NbZrGeO6 (space group P3m1) by MACE-MPA-0 (machine-learned potential) (remark: without LO-TO splitting) → highest-frequency Γ mode without LO–TO splitting 678 cm⁻¹
L12 TiRh3 by PET-OMat-S (machine-learned potential) (remark: without LO-TO splitting) → highest-frequency Γ mode without LO–TO splitting 212 cm⁻¹
Ga2PAs (space group C2), in the unit cell of In2PAs by PET-MAD-S 1.6 (machine-learned potential) (remark: without LO-TO splitting) → highest-frequency Γ mode without LO–TO splitting 277 cm⁻¹
hexagonal CdTe by PBEsol (remark: without LO-TO splitting) → highest-frequency Γ mode without LO–TO splitting 144 cm⁻¹ [experimental value: CdTe (F-43m): highest zone-centre phonon = 141 cm⁻¹ (Raman scattering)]
HfWO5 (space group I4mm) by PET-MAD-S 1.6 (machine-learned potential) (remark: without LO-TO splitting) → highest-frequency Γ mode without LO–TO splitting 1035 cm⁻¹
4H-SiC (space group P63mc) by PET-MAD-S 1.6 (machine-learned potential) (remark: without LO-TO splitting) → highest-frequency Γ mode without LO–TO splitting 907 cm⁻¹ [experimental value: SiC (3-layer polytype, F-43m): highest zone-centre phonon = 795 cm⁻¹ (Raman)]
ZrCoBi (space group F-43m), -1.5% uniaxial strain along [001] by PBEsol (remark: without LO-TO splitting) → highest-frequency Γ mode without LO–TO splitting 229 cm⁻¹
tetragonal perovskite BaTiO3 by optB88-vdW (remark: without LO-TO splitting) → highest-frequency Γ mode without LO–TO splitting 555 cm⁻¹ [experimental value: highest zone-centre phonon = 515 cm⁻¹ (single crystal, Raman)]
LiScCoH5 (space group P4/nmm), (001) in-plane biaxial strain of -1.5% by PBE (remark: without LO-TO splitting) → highest-frequency Γ mode without LO–TO splitting 1835 cm⁻¹
Sn3HfO8 (space group R-3) by MACE-MPA-0 (machine-learned potential) (remark: without LO-TO splitting) → highest-frequency Γ mode without LO–TO splitting 653 cm⁻¹
CaCdZnS3 (space group P3m1) by MACE-MPA-0 (machine-learned potential) (remark: without LO-TO splitting) → highest-frequency Γ mode without LO–TO splitting 313 cm⁻¹
hcp Hf (space group P63/mmc) by PBE (remark: without LO-TO splitting) → highest-frequency Γ mode without LO–TO splitting 99 cm⁻¹